## Ca5Ge3O (Fmmm, #69)
r2SCAN+rVV10 results
near-Fermi-level density of states (DOS, window half-width ≈ 0.4 eV): 0.522 states/eV per atom

## Li2IrSi3 (P6_3/mmc, #194)
BLYP results
near-Fermi-level density of states (DOS, window half-width ≈ 0.4 eV): 0.295 states/eV per atom

## rhombohedral perovskite lanthanum gallate, Te on the Ga site, 1 of 6 replaced
r2SCAN results
remark: doubtful
calculated largest energy gap near the Fermi level: 0.877 eV
lab value: undoped LaGaO3 (Pnma): band gap 4.4 eV

## Rb2KNbO4 (I-42m, #121), neutral missing K atom, relative to the pure elements, supercell of 40 atoms
optB88-vdW results
remark: doubtful: it includes the strain energy of another functional's geometry
ΔEf: 4.21 eV

## Ti3Te5 (P-1, #2), neutral missing Te atom (site 3 of 5), supercell size: 32 atoms, chemical potential limit: Te-rich
r2SCAN results
ΔEf: 2.89 eV

## (101)-oriented Zr5Al3 surface (I4/mcm, #140), 4.8 Å slab
HSE06 results
near-Fermi-level density of states (DOS, window half-width ≈ 0.2 eV): 0.708 states/eV per atom

## aluminum tetraoxycarbide (Cmc2_1, #36), Mo on the Al site (site 1 of 3), 1 of 24 replaced
vdW-DF-C09 results
total magnetic moment per cell: 1 μB
maximum local spin moment: 0.691 μB

## HfSn4S6Se4 (P3m1, #156), neutral missing Se atom (site 3 of 4), 45 atoms per supercell
r2SCAN+D3(BJ) results
calculated largest energy gap near the Fermi level: 0.692 eV
calculated E_gap (HOMO-LUMO): 0.692 eV

## BaSnS3 (Pnma), (001) surface, 7.3 Å film
LDA results
remark: doubtful: it includes the strain energy of another functional's geometry
γ_surf: 0.74 J/m²

## TiNb2Mo (Fm-3m, #225)
r2SCAN results
near-Fermi-level density of states (DOS, window half-width ≈ 0.2 eV): 1.454 states/eV per atom
Fermi velocity averaged over the Fermi surface: 4.526 10⁵ m/s

## ordered AlAs0.875Sb0.125 (Cm, #8), neutral Al interstitial, relative to the pure elements, supercell of 48 atoms
LAK results
remark: doubtful: it includes the strain energy of another functional's geometry
ΔEf: 4.09 eV

## 2H delafossite silver aluminum oxide, In on the Al site, 1 of 8 replaced
N12 results
calculated largest energy gap near the Fermi level: 1.558 eV
calculated E_gap (HOMO-LUMO): 1.558 eV
lab value: undoped AgAlO2 (β, cristobalite type): band gap 2.95 eV